DFT results

SCAN predicts that YScIn₂N₄ (No. 74) (Imma atomic arrangement with 46% mixed pairs) (remark: doubtful: it includes the strain energy of another functional's geometry) has a relative energy E_rel (reference: Cmmm ordering) of -11.45 meV per atom.
DFT-PBEsol gives ordered Ta₀.₅Nb₀.₅P (No. 156) a density of 7.413 g/cm^3, an average nearest-neighbor distance ⟨dNN⟩ of 2.401 Å, a unit-cell parameter a of 3.353 Å, a lattice parameter c of 7.726 Å and an average distance from the P site to its 4 nearest neighbors of 2.420 Å.
MACE-MPA-0 (machine-learned potential) predicts that SnGeSi4 (P3m1) (-0.75% uniaxial strain along [1-100]) (remark: without LO-TO splitting) has an ω_max(Γ) of 399 cm^-1.
DFT-PBEsol predicts that HfVTi₂O₈ (No. 35) (remark: doubtful: the average over energy may be far from the value at the Fermi level itself, and can even change the other way) has an electronic density of states near the Fermi level (within about 0.4 eV) of 0.282 states/eV per atom.
DFT-PBEsol gives TiRu (No. 221) (in the unit cell of HfRu) an elastic modulus C44 of 52.06 GPa, a polycrystalline Poisson's ratio ν (Hill average) of 0.233, an aggregate compressional wave velocity VP of 5.242 km s⁻¹, a polycrystalline shear wave velocity of 3.095 km s⁻¹ and a Debye temperature from elastic constants of 400.8 K.
AM05 predicts that Ti2MoCu3 (P3m1) (at 15 GPa) has a calculated band gap Eg of 0.00 eV.
DFT-PBE gives MoCrGe₂S₂ (No. 10) (biaxially strained by +3% in the (001) plane) a magnetic moment of 0.00 μB/atom.
MACE-MPA-0 (machine-learned potential) gives WC-type NbN (P-6m2) a volume of 10.9 Å3/atom. In experiments on it, the volume is 10.44 Å³/atom (diffraction).